Computed values

Fe2SrOS2 (#59) by DFT (r2SCAN) (remark: without scattering by spins) -> lattice thermal conductivity κ_a at 300 K from r2SCAN BTE calculations 5.49 W/m·K, κ_L along b at 300 K (r2SCAN, phonon BTE) 3.87 W/m·K, phonon thermal conductivity along the c axis at 300 K from r2SCAN Boltzmann transport calculations 3.79 W/m·K, direction-averaged phonon thermal conductivity of the isotopically pure crystal at 300 K from the Boltzmann transport equation with r2SCAN 4.40 W/m·K, largest eigenvalue of κ_lat (r2SCAN, phonon BTE, T = 300 K) 5.49 W/m·K
AlBi3S6 (#36) by perturbation theory (r2SCAN) -> ε_∞ used in AMSET 10.6
Pt3CdO6 (#65) by hybrid DFT (HSE06) -> calculated minimum direct band gap 1.24 eV, volumetric mass density 11.39 g/cm³, ΔE vs. competing phases -49 meV per atom
double perovskite WMgBa2O6 (#225), (110) slab by r2SCAN+rVV10 -> ionization potential 5.79 eV
In2BaP2 (#11) by hybrid DFT (HSE06) -> calculated band gap 0.91 eV
ordered Hf0.5Zr1.5C (#164) by DFT (r2SCAN) -> total magnetic moment per atom 0.00 μB per atom
La2Pt3Si (Pmm2) by DFT (PBEsol) -> logarithmically averaged phonon energy ħω_log 8.5 meV, intrinsic London penetration depth 71 nm, clean-limit coherence length 247 nm, superconducting gap anisotropy on the Fermi surface 100 %, λ × mean-squared phonon energy 99 meV²
OsTi5 (#12), (110) slab by DFT (r2SCAN) -> surface energy 2.25 J/m²
CuCsO (#63) by r2SCAN+U -> volume 25.9 Å^3/atom; vs experiment: volume = 25.60 Å³/atom (diffraction)
ordered Hf0.5Zr0.5N (#166), spin-orbit: if heavy by Eliashberg theory (on r2SCAN's linear response, with PBEsol's spin-orbit correction) -> intrinsic coherence length ξ_0 (r²SCAN, SOC-corrected where applicable) 52 nm, superconducting gap variation across the Fermi surface (r2SCAN, SOC-corrected where applicable) 47 %, λ⟨ω²⟩ (r2SCAN, with any SOC correction) 1164 meV²
BaSe2S (P-421m) by Boltzmann equation in r2SCAN+rVV10 -> relative coherence contribution to the lattice thermal conductivity at 300 K (BTE, r2SCAN) 7.27 %, max/min LTC anisotropy at 300 K (DFT-r2SCAN + BTE) 1.04, lowest directional κ_L at 300 K (r2SCAN, phonon BTE) 1.33 W/m·K, mean fractional phonon linewidth at T = 300 K from r²SCAN Boltzmann transport calculations 3.00 %, Tr(κ_L)/3 at 300 K from DFT (r2SCAN) and the Boltzmann transport equation 1.36 W/m·K
ordered CdSe0.5S0.5 (#122), temperature: 300, bands: hse06, carriers: electrons, doping: 19 by perturbation theory (r2SCAN) -> ε_∞ used in AMSET 6.0
GaHf3N (#63) by Eliashberg theory (on r2SCAN's linear response, with PBEsol's spin-orbit correction) -> λ × mean-squared phonon energy 253 meV², ω_log (r2SCAN, with any SOC correction) 16.7 meV
post-perovskite Fe2O3, (011) slab by r2SCAN+U -> surface energy 0.82 J/m²; vs experiment: Fe2O3 (R-3c): mean surface energy = 1.357 J/m²
Nb2Ce5O12 (#12) by the Hubbard-I limit (on PBEsol, with multiplets scaled to measurement) -> Hubbard-I f-ion valence 3, energy to transfer an electron from the valence band to the f shell (Hubbard-I) 7.0 eV
NiNb2O6 (P42/mnm) by hybrid DFT (HSE06) -> maximum phonon frequency ω_max at Γ (HSE06, no NAC) 879 cm^-1; vs experiment: NiNb2O6 (columbite, orthorhombic, Pbcn): highest zone-centre phonon = 882 cm⁻¹ (powder, 300 K, micro-Raman)